DFT results

We ran r2SCAN+rVV10 on NbSe2Cl2 (#2) and found that its rigidity modulus is 17 GPa and its elastic modulus is 44 GPa.

When a SnCa3Te4(001) slab (#123) is calculated with r2SCAN+rVV10, the surface formation energy is 0.40 J/m2.

We ran r2SCAN on In4Cu2Sc5 (#55) (remark: the magnetic order is undecided) and found that its site magnetic moment (max.) is 0.18 μB, its saturation magnetization is 0.01 T, its Fermi-level spin polarization magnitude is 0.00 % and its ferromagnetic stabilization energy relative to the lowest competing magnetic order is 1 meV per magnetic atom.

We ran HSE06 on CdSe2O5 (C2/c) and found that its magnetic moment per atom is 0.00 μ_B/atom.

We ran isotropic Eliashberg theory in r2SCAN on Y4P3 (#166) and found that its Tc (isotropic Migdal–Eliashberg) is 0.0 K.

We ran r2SCAN on Ca2AuTaO6 (P21/m) and found that its V/N is 13.1 Å³ per atom.

We ran Boltzmann equation in r2SCAN+U, with Zr's mass set to 47.9 on V2ZrO4 (#65) (temperature: 300, mass of: Zr, mass: 47.9) (remark: without scattering by spins) and found that its r2SCAN+U Boltzmann-transport lattice thermal conductivity κ_lat at 300 K, averaged over x, y and z, with the mass of one element artificially changed is 17.20 W m⁻¹ K⁻¹, its phonon thermal conductivity κph in the best heat-conducting direction at 300 K with the mass of one atomic species altered (Boltzmann transport, r2SCAN with a Hubbard U correction) is 28.84 W m⁻¹ K⁻¹, its κ_lat along the lowest-conductivity axis (T = 300 K, BTE, r²SCAN+U, mass of one atomic species changed) is 10.60 W m⁻¹ K⁻¹, its ratio of highest to lowest directional lattice thermal conductivity at 300 K from the Boltzmann transport equation with r2SCAN+U and a modified atomic mass for one element is 2.72, its average isotopically pure lattice thermal conductivity at 300 K (BTE, r2SCAN+U, atomic mass of one element modified) is 17.31 W m⁻¹ K⁻¹ and its lattice thermal conductivity along the a axis at 300 K from the Boltzmann transport equation using r²SCAN+U, with the mass of one element altered is 10.60 W m⁻¹ K⁻¹.

When CaSb2Te4 (R-3m) is calculated with HSE06, the computed Eg (direct) is 0.71 eV.

We ran r2SCAN+rVV10 on AlMg6Li12 (#148) and found that its V/N is 20.8 Å³ per atom.

We ran r2SCAN on ZnK2O2 (#72) and found that its formation energy from the elements is -1.48 eV/atom.

When ScRu2Al (P4/mmm) is calculated with r2SCAN, the phonon-limited resistivity at 300 K along the most conductive direction (r2SCAN, with any spin-orbit correction) is 12.01 micro-ohm cm.

We ran r2SCAN+rVV10 on a ZrHf2N4(001) slab (#63) and found that its surface formation energy is 1.89 J/m2.

When DyCsS2 (#194) is calculated with Boltzmann equation in r2SCAN, the wave-like tunneling fraction of the lattice thermal conductivity at 300 K from the Boltzmann transport equation with r2SCAN is 2.00 %, the max/min LTC anisotropy at 300 K (DFT-r2SCAN + BTE) is 1.92, the lowest principal lattice thermal conductivity at 300 K from the phonon Boltzmann equation with r2SCAN force constants is 2.26 W m⁻¹ K⁻¹, the mean relative spectral width of the phonon modes at 300 K from Boltzmann transport theory at the r²SCAN level is 1.80 % and the mean phonon thermal conductivity at 300 K calculated with the r2SCAN functional is 3.66 W m⁻¹ K⁻¹.

We ran r2SCAN on SnLa2Te (#141) and found that its magnetic moment per atom is 0.00 μ_B/atom.

We ran linear response in r2SCAN on Ta3HfSi2 (#42) and found that its EPC constant λ is 0.435.

When In8MgLa2 (#123) is calculated with r2SCAN, the formation energy from the elements is -0.44 eV/atom.

When Mg2PbN (P-3m1) is calculated with HSE06, the computed Eg is 0.00 eV.

When double perovskite CaBa2TeO6 is calculated with r2SCANh, of the electrons alone, at long wavelengths, the n_max − n_min is 0.000 and the index of refraction is 1.885.

Experiment gives CdZn3Se4 (alloy, F-43m) a band gap of 2.46 eV (film, 15 K, photoluminescence). When CdZn3Se4 (P-43m) is calculated with HSE06, the computed Eg is 2.10 eV.

We ran strained cells' levels (r2SCAN, without spin-orbit coupling) on InBi3Se6 (#160) and found that its deformation potential constant for holes is 4.3 eV.

When Sc4Zn (I4/mmm) is calculated with r2SCAN, the intermediate-to-maximum principal plasma frequency ratio is 1, the solar absorptivity of a planar surface is 46 %, the T_vis (daylight, 10 nm thick film) is 34 %, the negative of the ratio of the real to the imaginary part of the permittivity at 633 nm is 0.01, the reflectivity at 633 nm is 47 % and the polarised reflectance contrast ΔR at 633 nm is 4 points.

We ran r2SCAN on AuRu2Sc3 (#123) and found that its K0 is 139 GPa.

We ran r2SCAN on Ni4SiB (Pnma) and found that its intermediate-to-maximum principal plasma frequency ratio is 0.64, its solar absorptivity of a planar surface is 45 %, its T_vis (daylight, 10 nm thick film) is 26 %, its negative of the ratio of the real to the imaginary part of the permittivity at 633 nm is 0.00, its reflectivity at 633 nm is 51 % and its polarised reflectance contrast ΔR at 633 nm is 5 points.

When ZrRaO3 (#221) is calculated with r2SCAN, the formation energy from the elements is -3.52 eV/atom.